Calculated properties

DFT-HSE06 gives Al3GaP3As (R3m) a volume of 21.1 Å³ per atom.
PET-MAD-S 1.6 (machine-learned potential) predicts that In5GaAs4Sb2 (Pmm2) (remark: without LO-TO splitting) has a highest zone-center phonon frequency of 239 cm⁻¹.
DFT-PBEsol gives InAlMgS2Te2 (C2) (on the lattice of CdAlInS2Te2) a mean electron effective mass of 0.23 electron masses.
PBEsol+U predicts that CaNiF6 (R-3) (+3.6% biaxial strain in the (11-20) plane) has a volume of 12.7 Å³ per atom.
optB86b-vdW predicts that Ni5Co (P4/mmm) (+1.5% biaxial strain in the (001) plane) has a calculated band gap of 0.00 eV.
DFT-r2SCAN gives Pt3PdSi4 (P-1) (-1.5% uniaxial strain along [100]) a volume of 14.9 Å³ per atom.
OFR2 predicts that In3AgAs2Te2 (P-4m2) (+0.75% shear strain between [001] and [100]) has a calculated band gap of 0.00 eV.
DFT-HSE06 gives NaInGeS4 (I-4) a formation energy of -0.74 eV per atom.
PET-OMAD-S (machine-learned potential) gives HfSiSe (P4/nmm) a volume of 17.6 Å³ per atom. In the lab, HfSiSe (P4/nmm) shows a volume of 18.27 Å³/atom (diffraction).
PET-OMAD-S (machine-learned potential) predicts that Al3GaAsSb3 (P3m1) (+2% biaxial strain in the (10-10) plane, other dimensions held) has an energy relative to the unstrained cell of 8.534 meV/atom and a mean in-plane stress, positive in tension of 2.362 GPa.
PBEsol+DMFT gives FeGe2F6 (P-1) (-3% biaxial strain in the (001) plane, other dimensions held) a largest lasting moment of a d shell in the paramagnet of 3.913 μB and a largest instantaneous moment of a d shell of 3.924 μB.
DFT-HSE06 gives Rb3ReO4 (Imm2) a calculated smallest direct gap of 3.211 eV and a median energy of the optical transitions of 8.795 eV.
DFT-PBEsol gives Pt2PuSi2 (P4/nmm) (+1% biaxial strain in the (001) plane) (remark: not the ground state) a strain normal to the (001) plane of -1.155 %.
r2SCAN+rVV10 gives SnNb3Te6 (P6322) a calculated band gap of 0.00 eV.
rev-vdW-DF2 predicts that SnW3Se8 (P-6m2) has a formation energy of -0.37 eV per atom.
DFT-r2SCAN predicts that ZnAl4As4Te (R3m) (on the lattice of ZnAl4As4Se) has a bulk modulus of 84 GPa.